We ran DFT-r2SCAN on rhombohedral Mg3Zr12N16 (R-3m) and found that its shear modulus is 107 GPa and its Young's modulus is 271 GPa. We ran r2SCAN+rVV10 on cubic Os2TaAl (Fm-3m) and found that its shear modulus is 167 GPa and its Young's modulus is 421 GPa. We ran DFT (LDA) on rhombohedral InGeTe2 (R-3m) and found that its shear modulus is 22 GPa and its Young's modulus is 58 GPa. When monoclinic BaTe2O4F2·H2O (C2/c) is calculated with r2SCAN+rVV10, the shear modulus is 19 GPa and the Young's modulus is 48 GPa. When hexagonal WRu7 (P-6m2) is calculated with DFT-r2SCAN, the shear modulus is 199 GPa and the Young's modulus is 498 GPa. We ran r2SCAN+D3 on Te2Se (C2) and found that its shear modulus is 14 GPa and its Young's modulus is 35 GPa. When tetragonal ordered Ta0.5Nb0.5Ni3 (P4/mmm) is calculated with DFT-r2SCAN, the shear modulus is 100 GPa and the Young's modulus is 263 GPa. When rhombohedral Dy2PS (R-3m) is calculated with DFT-r2SCAN, the shear modulus is 64 GPa and the Young's modulus is 158 GPa. We ran r2SCAN+rVV10 on wurtzite zinc sulphide and found that its shear modulus is 35 GPa and its Young's modulus is 91 GPa. As measured, ZnS (P63mc) has a shear modulus of 33.3 GPa (single crystal) and a Young's modulus of 87.3 GPa (single crystal). We ran DFT-PBEsol on tetragonal ZnSc4Ge3O4 (P-4m2) and found that its shear modulus is 41 GPa and its Young's modulus is 108 GPa. When tetragonal ordered Rb0.5Na0.5InTe2 (P4/mcc) is calculated with r2SCAN+rVV10, the shear modulus is 13 GPa and the Young's modulus is 32 GPa. When orthorhombic Rb5Li8Mg6H8F17 (Cmmm) is calculated with r2SCAN+rVV10, the shear modulus is 49 GPa and the Young's modulus is 118 GPa.